First-principles data

compound & symmetry & case & theory & remark & result & lab value \\
\hline
Cd3ZnTeSSe2 & Pm & 1 + 1 superlattice & GGA-PBE & doubtful: the cells may differ in a second way, such as a distortion that only some of them made, so their differences needn't come from the stated change & hole effective mass (harmonic mean over directions) 0.219 m_e & - \\
Ti2Ga & P63/mmc & - & MACE-MPA-0 (machine-learned potential) & - & V/N 16.3 Å^3/atom & volume = 16.15 Å³/atom (diffraction) \\
LaThAg4 & P6/mmm & 1 + 1 superlattice & r²SCAN+D3(BJ) & - & heat of formation -0.19 eV atom⁻¹ & - \\
ThCr2Si2-type SrCo2P2 & - & - & PW91 & - & net spin moment 0.15 μB per atom & - \\
CoFe & P-6m2 & - & MEAM (force field) & - & V/N 11.4 Å^3/atom & CoFe (Pm-3m): volume = 11.66 Å³/atom (diffraction) \\
Al2B2N2AsP & P3m1 & 2/2 superlattice & PBE0@PBE & - & calculated band gap 1.71 eV & - \\
In2TeSe & - & isolated sheet, 2L, θ = 180°, Se atop Te & optB88-vdW & doubtful & ionization potential (IP) 4.56 eV & - \\
wurtzite AlAs & P63mc & - & LDA & - & calculated band gap 1.59 eV & AlAs (zinc blende, F-43m): band gap = 2.2 eV (300 K) \\
AlCNi3 & Pm-3m & - & LDA & doubtful: it includes the strain energy of another functional's geometry & heat of formation -0.23 eV atom⁻¹ & - \\
V2CP MAX phase & P63/mmc & - & GGA-PBEsol & - & calculated band gap 0.00 eV & - \\
Zn2PBr & - & sheet & RPBE & doubtful & ionization potential (IP) 4.22 eV & - \\
calcium magnesium silicide (CaMgSi) & Pnma & - & GGA-PBE & - & unit-cell edge length a 7.466 Å; lattice parameter b 4.443 Å; c 8.297 Å; theoretical density 2.232 g/cm^3; average nearest-neighbor distance ⟨dNN⟩ 2.861 Å; mean separation ⟨d⟩ between magnesium and its 4 closest neighbors 2.785 Å & a = 7.482, b = 4.432, c = 8.313 Å (on the paper's own axes) \\
CdHgS2 & P3m1 & 1/1 superlattice & HSE & - & calculated band gap 0.82 eV & - \\
GaAlP2 & Pmc21 & - & CHGNet 0.3.0 (machine-learned potential) & - & V/N 20.9 Å^3/atom & - \\
GaAlO3 & Cm & - & SevenNet-0 (machine-learned potential) & - & V/N 10.3 Å^3/atom & - \\
ZnCdHg4S2Te4 & P3m1 & 2/2 superlattice & GGA-PBE & - & heat of formation -0.26 eV atom⁻¹ & - \\